Calculations on hcp Li with PBE yield a mean atomic volume of 20 Å^3/atom. Measurements on Li (P63/mmc) find a volume of 21.34 Å³/atom (78 K, diffraction). With PBEsol, we obtain for hexagonal GaN a lowest optical phonon frequency at Γ (imaginary shown as negative) of 137.9 cm⁻¹, a direction-averaged lattice contribution to the thermal conductivity at 300 K of 222.2 W/mK, a κL (⊥ c, 300 K) of 223.8 W/mK, a κL along the c axis at 300 K of 218.9 W/mK and an isotopically pure lattice thermal conductivity κ_pure at 300 K, averaged over x, y and z of 301.6 W/mK. Measurements on it find a thermal conductivity of 2 W/(cm K) (300 K), a thermal conductivity of 2 W/(cm K) (single crystal, 1e+18 carriers per cm³, in the basal plane, 298 K, n-type, laser flash) and a thermal conductivity of 2 W/(cm K) (single crystal, 1e+18 carriers per cm³, along c, 298 K, n-type, laser flash). Calculations on NbW2 [P-3m1] with PET-OMAD-S (machine-learned potential) yield a mean atomic volume of 16 Å^3/atom. Calculations on 3C-GaP ((001)-plane biaxial strain: +1.6%, cell clamped out of plane) with PBEsol yield an electron effective mass of 0.33 m_e. Experiment gives GaP (F-43m) an electron mass of 0.25 m_e (n-type, cyclotron mass, B along [100], pulsed-field cyclotron resonance). With PBEsol, we obtain for rocksalt INa a unit cell dimension a of 6.408 Å, a theoretical density of 3.784 g/cm^3, a mean nearest-neighbour (NN) spacing of 3.204 Å and an average distance between I and its 6 nearest neighbours of 3.204 Å. Measurements on it find a = 6.462 Å (NaCl structure) and a density of 3.667 g/cm³ (cubic, 298 K). Calculations on rocksalt BaO [Fm3̄m, cubic] (P = 1.5 GPa) with HSE06@PBE yield a calculated direct gap Eg,dir of 3.261 eV. Measurements on BaO (NaCl type, Fm-3m) at ambient pressure find a smallest direct gap of 3.98 eV (single crystal, 2 K, direct gap at X point). With PET-MAD-S 1.6 (machine-learned potential), we obtain for Ba [Fm3̄m, cubic] a mean atomic volume of 65 Å^3/atom. When Ba (Im-3m) is measured, the volume is 62.50 Å³/atom (5 K, diffraction). Calculations on MgSiO3 [R-3c] with r2SCAN yield a calculated direct gap Eg,dir of 4.719 eV. Measurements on MgSiO3 (enstatite, Pbca) find a band gap of 8.8 eV (300 K, normal-incidence specular reflectance). With PBEsol, we obtain for AsAuGaP [P3m1, trigonal] (remark: without LO-TO splitting) a highest phonon wavenumber at q = 0 (without LO–TO splitting) of 334 cm⁻¹. With PBEsol, we obtain for ordered In₀.₅Al₀.₅Sb [P4̄m2, tetragonal] (-1.5% equibiaxial strain in (001)) a mean atomic volume of 31 Å^3/atom. Calculations on SnSiO4 [I41/amd] with PET-OMAD-S (machine-learned potential) yield an elastic stiffness constant C44 of 87.09 GPa, an isotropic Poisson ratio (VRH) of 0.305, a longitudinal sound speed in the polycrystalline material of 7.689 km/s, an aggregate shear-wave velocity VS of 4.074 km/s and a Debye temperature from elastic constants of 615.8 K. With HSE06, we obtain for 3C-SiC [F-43m] a calculated band gap of 2.3 eV. When it is measured, the band gap is 2.3 eV (3C, indirect).